Calculated properties

| Crystal | Space group | System | Method | Remark | Maximum zone-center phonon frequency (no LO-TO splitting) [cm^-1] | observed |
|---|---|---|---|---|---|---|
| Ag2ScBO4 | I-4 | +2.4% shear strain between [100] and [001] | DFT (PBEsol) | without LO-TO splitting | 847 | - |
| cubic boron monoarsenide | - | uniaxially strained by +1.6% along [110] | DFT (PBEsol) | without LO-TO splitting | 690 | unstrained BAs (zinc blende, F-43m): highest zone-centre phonon = 697.7 cm⁻¹ (single crystal, Raman spectroscopy) |
| SnPtS3Se | Cm | +3% uniaxial strain along [001] | MACE-MPA-0+D3(BJ) (machine-learned potential) | without LO-TO splitting | 324 | - |
| Mg2MnHf3Ir6 intermetallic | Immm | - | PET-OMat-S (machine-learned potential) | without LO-TO splitting | 310 | - |
| O1-nickel(IV) oxide | P-3m1 | uniaxially strained by -0.75% along [1-100] | rev-vdW-DF2 | without LO-TO splitting | 637 | - |
| w-indium mononitride | - | - | r2SCAN meta-GGA | without LO-TO splitting | 573 | InN (F-43m): highest zone-centre phonon = 457 cm⁻¹ (film, Raman scattering) |
| GeSiC | Imm2 | uniaxially strained by +3% along [100] | GFN1-xTB (tight binding) | without LO-TO splitting | 544 | - |
| LiMgLaPd2 intermetallic | I-4m2 | - | PET-OMAD-S (machine-learned potential) | without LO-TO splitting | 393 | - |